Simulation summary

RbMn3(CO3)4 [R32, rhombohedral]; r2SCAN+U; magnetic moment 0.70 μ_B/atom
Hf2NbIr [P4/mmm, tetragonal]; r2SCAN; magnetic moment 0.00 μ_B/atom
Cu2UO2(AsO4)2 [C2/m, monoclinic]; r2SCAN+U; magnetic moment 0.00 μ_B/atom
Sc6Ga3Al [P21/m]; r2SCAN; magnetic moment 0.00 μ_B/atom
Ni5RhPt6 [Immm, orthorhombic]; r2SCAN; magnetic moment 0.64 μ_B/atom
MnGe [P63/mmc, hexagonal]; r2SCAN; magnetic moment 1.53 μ_B/atom [measured: MnGe (cubic B20 (FeSi type), P213): saturation moment per atom = 1 μB (ceramic, high-field magnetisation)]
Na2FeInO4 [P2/m]; r2SCAN+U; magnetic moment 0.00 μ_B/atom
(NH4)2V(NH3)Cl5 [Pnma, orthorhombic]; r2SCAN+U+rVV10; magnetic moment 0.00 μ_B/atom